compound & symmetry & system & observed & functional & remark & result \\
\hline
10H-silicon carbide & No. 156 & +2.4% uniaxial strain along [1-100] & unstrained SiC (P3m1): volume = 10.34 Å³/atom (diffraction) & GFN1-xTB (tight binding) & - & volume 11.4 Å³ per atom \\
Ni12Tb2Si7 & No. 174 & - & - & DFT (PBE) & - & ΔHf -0.68 eV atom⁻¹ \\
In7NP6 & No. 44 & - & - & PET-MAD-S 1.6+D3(BJ) (machine-learned potential) & - & volume 23.7 Å³ per atom \\
VO2 (vanadium dioxide) & No. 141 & - & VO2 (P21/c): volume = 9.84 Å³/atom (diffraction) & SevenNet-l3i5 (machine-learned potential) & - & volume 11.5 Å³ per atom \\
alpha-PbO2-type germanium dioxide & - & - & GeO2 (P42/mnm): static permittivity = 14.5 (single crystal, in the basal plane, infrared reflectance) & DFT (PBE) & - & static dielectric constant ε0 15.2 \\
NbTa3O10 & No. 38 & - & - & DFT (PBEsol) & - & lowest zone-center optical phonon frequency (negative if imaginary) 51.53 1/cm \\
Al3CuNiPt & No. 156 & - & - & EAM (force field) & - & lowest zone-center optical phonon frequency (negative if imaginary) 52.69 1/cm \\
ZnSiO3 (zinc metasilicate) & No. 155 & -1% biaxial strain in the (0001) plane & - & SevenNet-l3i5 (machine-learned potential) & - & E_strained − E_unstrained 2.596 meV per atom; mean biaxial stress (tension positive) -4.553 GPa \\
MgSiN2 (magnesium silicon nitride) & No. 156 & - & - & mBJ & doubtful & directionally averaged hole effective mass (harmonic mean) 1.200 mₑ \\
ZnLi2OSe & No. 123 & -1.2% uniaxial strain along [100] & - & PBE0 & - & calculated bandgap energy 1.80 eV \\
Fe2Si3 & No. 116 & - & - & TASK & - & calculated smallest valence-to-conduction band gap at the same k-point 0.412 eV \\
VCl3 (vanadium(III) chloride) & - & free-standing 2D crystal, -1.2% biaxial strain in its plane & - & DFT (PBE) & - & mean nearest-neighbour distance 2.379 Å; height difference Δz between the highest and lowest atoms 2.730 Å; d_min(Cl–first shell) 2.379 Å; longest Cl–neighbour distance in the first coordination sphere 2.379 Å \\